First-principles data

Ge2AlTaO6 in P4/mmm, #123 by MACE-MPA-0 (machine-learned potential) (remark: without LO-TO splitting) -> top zone-centre optical mode 753 cm^-1
lithium tantalate in P4/mbm, #127 by PBE (remark: doubtful: it includes the strain energy of another functional's geometry) -> energy per atom referenced to the R3c structure 90.06 meV per atom
LuYOsMg in F-43m, #216, uniaxial ε_[110] = +1.6%, ε⊥ = 0 by PBEsol -> mean nearest-neighbor separation 2.989 Å, shortest bond length from Os to its first coordination sphere 2.984 Å, longest Os bond length in the first coordination shell 3.035 Å
half-Heusler TaFeSb by PBE -> incompressibility 176 GPa
HfTi3O8 in C222, #21 by r2SCAN (remark: doubtful) -> hole conductivity effective mass (directional harmonic mean) 2.394 m0
SnHfS2Se2 in P2/m by PBE+D3(BJ) (remark: without LO-TO splitting) -> top zone-centre optical mode 304 cm^-1
WMoS3Se, sheet by r2SCAN -> computed minimum vertical band gap 1.784 eV
MgVOF3 in C2221, #20 by PBE+U -> net magnetic moment μ 0.33 μB/atom
Hg2STe in P3m1, #156, -2% isotropic strain within the (0001) plane by r2SCAN -> mean atomic volume 30.0 A^3/atom
PtNiGeSi in P21/m, #11, +1.5% [010] uniaxial strain by r2SCAN -> mean atomic volume 14.3 A^3/atom
WMo5N6 in C2/m, +2% uniaxial strain along [010] by PBEsol -> longest W bond length in the first coordination shell 2.156 Å, mean lateral strain ε_lat -0.502 %
WMo3S6Te2 in Imm2, #44, +3% isotropic strain within the (010) plane by HSE06 -> computed minimum vertical band gap 0.600 eV
AgScPBr in R3m, #160, in the KScPBr lattice by PBE -> static εr 14.8
Pb3ZnS2Se2 in P3m1 by PBEsol -> hole conductivity effective mass (directional harmonic mean) 0.563 m0
CrMnTe2 in Imm2, #44 by PBE -> D(E) averaged from about 0.2 eV below to about 0.2 eV above EF 0.544 states/eV per atom, spin polarization near the Fermi level 31.59 %, highest spin magnetic moment among all atomic sites 3.890 μB
YLaAl2O6 in P-3m1, #164 by PBEsol -> electron effective mass 0.40 m0
columbite titanium dioxide, +1.6% [001] uniaxial strain by PBEsol -> mean atomic volume 10.2 A^3/atom [lab value: unstrained TiO2 (P42/mnm): volume = 10.41 Å³/atom (diffraction)]
Sn2S3Te in Ima2, #46 by MACE-MPA-0 (machine-learned potential) -> enthalpy of formation -0.29 eV per atom
CdSnS2 in P4mm, #99 by LDA (remark: doubtful) -> D(E) averaged from about 0.2 eV below to about 0.2 eV above EF 0.207 states/eV per atom
Li2AgBi in F-43m, #216, +0.5% [001] uniaxial strain by r2SCAN -> calculated density 7.043 g/cm³, mean nearest-neighbor separation 2.937 Å, shortest bond length from Ag to its first coordination sphere 2.937 Å, longest Ag bond length in the first coordination shell 2.937 Å, mean lateral strain ε_lat -0.230 %
Cd3Hg2Te5 in I-4m2, #119 by LDA -> mean atomic volume 33.4 A^3/atom
SnBi2Te4 in I-4m2, #119, -0.5% [001] uniaxial strain by PBE -> mean atomic volume 35.7 A^3/atom
cubic perovskite cesium cadmium fluoride, +2% [110] uniaxial strain by PET-MAD-S 1.6+D3(BJ) (machine-learned potential) -> mean atomic volume 17.8 A^3/atom
quartz-type aluminum arsenate by PBE+D3(BJ) -> softest optical mode frequency at q = 0 (negative if unstable) 50.40 cm^-1